* Be3 S5 Se1 Zn3 in P3m1, trigonal, +2% equibiaxial strain in (0001): PBEsol (remark: without LO-TO splitting) top zone-centre optical mode 617 1/cm
* YZnAsS in R-3m: rVV10 (remark: without LO-TO splitting) top zone-centre optical mode 300 1/cm
* P2 Sr1 Zn2 in P-3m1, trigonal: PET-OMAD-S (machine-learned potential) (remark: without LO-TO splitting) top zone-centre optical mode 311 1/cm [experiment: P2 Sr1 Zn2 (P-3m1): highest zone-centre phonon = 313 cm⁻¹ (film, Raman)]
* Cu1 Ge1 Ni1 in Amm2, orthorhombic: r2SCAN (remark: without LO-TO splitting) top zone-centre optical mode 340 1/cm
* Ti2Ru3RhAl2 in P4/mmm: PBEsol (remark: without LO-TO splitting) top zone-centre optical mode 397 1/cm
* Au1 Ir1 Ti4 in P4/mmm, tetragonal: PBEsol (remark: without LO-TO splitting) top zone-centre optical mode 337 1/cm
* K3GeSe3 in C2/m, -3.6% biaxial strain in the (010) plane, other dimensions held: r2SCAN (remark: without LO-TO splitting) top zone-centre optical mode 309 1/cm
* Al1 Co3 W2 in Cmmm, orthorhombic, -1.2% equibiaxial strain in (001): r2SCAN (remark: without LO-TO splitting) top zone-centre optical mode 454 1/cm
* diiron silicide in P-3m1, trigonal: PET-OMat-S (machine-learned potential) (remark: without LO-TO splitting) top zone-centre optical mode 364 1/cm
* Ga3 Si4 Zn1 in Imm2, orthorhombic: PBEsol (remark: without LO-TO splitting) top zone-centre optical mode 321 1/cm
* F6 Fr3 Sc1 in I4/m, tetragonal: PET-MAD-S 1.6+D3(BJ) (machine-learned potential) (remark: without LO-TO splitting) top zone-centre optical mode 460 1/cm
* Al1 Ga2 In2 Sb5 in Imm2, orthorhombic: r2SCAN (remark: without LO-TO splitting) top zone-centre optical mode 305 1/cm
* TaNb3 in P2/m: PBEsol (remark: without LO-TO splitting) top zone-centre optical mode 207 1/cm
* Cl2 H1 Rb3 in P-3m1, trigonal: GAM (remark: without LO-TO splitting) top zone-centre optical mode 580 1/cm
* TaPtGe in P21/m: PBEsol (remark: without LO-TO splitting) top zone-centre optical mode 245 1/cm
* Li1 Rb1 Te2 Zn1 in P3m1, trigonal: r2SCAN (remark: without LO-TO splitting) top zone-centre optical mode 329 1/cm
* α-CdSO4 in Pmn21: r2SCAN (remark: without LO-TO splitting) top zone-centre optical mode 1110 1/cm
* Cs2AgBiBr6 in Fm-3m, +1.5% biaxial strain in the (001) plane: r2SCAN (remark: without LO-TO splitting) top zone-centre optical mode 171 1/cm [experiment: unstrained Cs2AgBiBr6 (Fm-3m): highest zone-centre phonon = 177.3 cm⁻¹ (single crystal, multi-wavelength Raman spectroscopy)]
* Na2LiSbSe4 in I-4, on the lattice of Na2LiPSe4: PBEsol (remark: without LO-TO splitting) top zone-centre optical mode 436 1/cm
* ScI3 in R-3, +3% biaxial strain in the (0001) plane: rVV10 (remark: without LO-TO splitting) top zone-centre optical mode 231 1/cm
* Ir1 Mo1 Sr1 in P4/nmm, tetragonal: HSE12s (remark: without LO-TO splitting) top zone-centre optical mode 270 1/cm
* Hf2 Mn1 V3 in R-3m, rhombohedral: HISS (remark: without LO-TO splitting) top zone-centre optical mode 304 1/cm
* In1 Sb2 Sc1 Se2 Te4 in Pm, monoclinic: r2SCAN+D3(BJ) (remark: without LO-TO splitting) top zone-centre optical mode 234 1/cm
* WGe2 in I4/mmm, -1% biaxial strain in the (001) plane: PBEsol (remark: without LO-TO splitting) top zone-centre optical mode 269 1/cm
* Al1 Cu1 in P6/mmm, hexagonal, -1.2% uniaxial strain parallel to [1-100]: HSEsol (remark: doubtful: differences from other cells or methods may come from unequal k-meshes, smearings or other settings; without LO-TO splitting) top zone-centre optical mode 356 1/cm
* Hg3 Mg1 Ni1 Rh1 in C2/m, monoclinic, at a pressure of 4 GPa: MACE-MPA-0 (machine-learned potential) (remark: without LO-TO splitting) top zone-centre optical mode 297 1/cm
* C1 Ge1 Si3 in R3m, rhombohedral: PBEsol (remark: without LO-TO splitting) top zone-centre optical mode 727 1/cm
* Ga3AlNP3 in Pmm2: HSE06 (remark: without LO-TO splitting) top zone-centre optical mode 518 1/cm
* Al1 Ga1 P2 in P2_1/m, monoclinic: r2SCAN (remark: without LO-TO splitting) top zone-centre optical mode 465 1/cm
* Al3 As4 B2 N1 in R3m, rhombohedral: PBEsol (remark: without LO-TO splitting) top zone-centre optical mode 664 1/cm
* W2TaAl3 in Cmmm: HSE06 (remark: without LO-TO splitting) top zone-centre optical mode 346 1/cm
* Ga1 N4 Sc2 Y1 in R3m, rhombohedral, using the Sc2InGaN4 cell parameters: r2SCAN+D3(BJ) (remark: without LO-TO splitting) top zone-centre optical mode 689 1/cm